* orthorhombic AlB3N4 (#44), under 4 GPa: r²SCAN average electron effective mass 0.54 m_e
* trigonal ScGe2GaTe5 (#156), with the lattice vectors of ScGe2SbTe5: r²SCAN density of electronic states g(E) within roughly 0.2 eV on either side of the Fermi level 0.330 states/eV per atom
* orthorhombic Zr3SiO8 (#38): r²SCAN average electron effective mass 1.36 m_e
* orthorhombic SrTiPt2Ga2 (#44): LDA density of electronic states g(E) within roughly 0.2 eV on either side of the Fermi level 0.693 states/eV per atom
* tetragonal CdSnO2 (#129): GLLB-SC average electron effective mass 0.53 m_e
* cubic Cr2CoGa (#225): GGA-PBE ΔHf 0.2 eV per atom
* hexagonal Na6SbBi (#187): r²SCAN (remark: doubtful: it includes the strain energy of another functional's geometry) ΔHf -0.5 eV per atom
* trigonal Cd2AsBr (#156): LDA volume per atom 29 Å^3/atom
* orthorhombic PbF2, biaxially strained by +2.4% in the (001) plane: GLLB-SC mh* (harmonic average over directions) 2.363 m_e
* Tl2SiSe3 (P-1): GGA-PBEsol calculated min. direct gap 1.516 eV
* orthorhombic Ta3WVC5 (#44): GGA-PBEsol density of electronic states g(E) within roughly 0.2 eV on either side of the Fermi level 0.445 states/eV per atom
* rhombohedral ordered In0.5Ga0.5As (#166), biaxially strained by -0.8% in the (0001) plane: PET-OMat-S (machine-learned potential) strain energy Es 0.480 meV/atom, mean in-plane normal stress in the tension-positive convention -0.441 GPa
* zinc-blende Si0.5Ge0.5, under 2 GPa: LDA volume per atom 20 Å^3/atom
* monoclinic MnZnBr4 (#10): LDA largest local magnetic moment (spin contribution) 4.255 μB
* cubic MnCo2Ge (#225), under 8 GPa: GGA-PBEsol a 5.591 Å, volumetric mass density 9.326 g/cm3, average nearest-neighbor distance 2.421 Å, average distance from the Mn site to its 8 nearest neighbors 2.421 Å; vs experimental value: MnCo2Ge (Fm-3m) at ambient pressure: a = 5.749 Å
* RbAsTe2 (P4/mbm): PET-MAD-S 1.6 (machine-learned potential) volume per atom 37 Å^3/atom
* tetragonal Mn3AgN (#115), biaxially strained by +2% in the (001) plane: GGA-PBEsol calculated VBM–CBM gap 0.0 eV
* α-Ga2O3 (R-3c), +0.5% biaxial strain in the (0001) plane: GGA-PBE volume per atom 10 Å^3/atom; vs experimental value: unstrained Ga2O3 (C2/m): volume 10.44 Å³/atom (273 K, diffraction)
* rhombohedral GaScO3 (#161), under uniaxial strain of +1.6% in the [11-20] direction, other dimensions fixed: GGA-PBE strain energy Es 2.357 meV/atom, uniaxial stress σ (positive in tension) 4.675 GPa
* GeBiInTe4, sheet: GGA-PBE (remark: doubtful) mh* (harmonic average over directions) 0.338 m_e
* CdSnSiGeO7 (P1): GGA-PBEsol (remark: doubtful) mh* (harmonic average over directions) 2.222 m_e
* cubic K2TaSbO6 (#225): SevenNet-l3i5 (machine-learned potential) (remark: without LO-TO splitting) top zone-centre optical mode 850 1/cm
* Pt2Se3S, sheet: GGA-PBE electron affinity 4.3 eV
* orthorhombic NiGe (Pnma), -2.25% uniaxial strain along [100]: PET-OMat-S (machine-learned potential) strain energy Es 1.328 meV/atom, uniaxial stress σ (positive in tension) -1.419 GPa
* monoclinic KEuAu2Al2 (#8): PET-OMat-S (machine-learned potential) volume per atom 24 Å^3/atom
* monoclinic GeSiAs2O (#9), biaxially strained by -1.2% in the (100) plane: LDA average electron effective mass 0.32 m_e
* tetragonal Ba3Zr3In2C2 (#115): GGA-PBEsol density of electronic states g(E) within roughly 0.2 eV on either side of the Fermi level 0.555 states/eV per atom
* TlGaSe2, sheet: r2SCAN+D3(BJ) (remark: doubtful) VBM depth below vacuum 5.4 eV
* cubic BaSnO3 (Pm-3m): GGA-PBEsol volume per atom 14 Å^3/atom; vs experimental value: volume 13.87 Å³/atom (diffraction)
* orthorhombic ordered W0.5Mo0.5 (#67), biaxially strained by -1.6% in the (001) plane: GGA-PBEsol min. optical phonon freq. at Γ (imag. as negative) 102.1 1/cm
* rhombohedral In2Ga2P3As (#160), -1.5% [0001] uniaxial strain: MACE-MPA-0 (machine-learned potential) volume per atom 24 Å^3/atom
* orthorhombic LaNbO4 (#26), with the lattice vectors of YNbO4: GGA-PBE average nearest-neighbor distance 2.048 Å, average distance from the La site to its 7 nearest neighbors 2.349 Å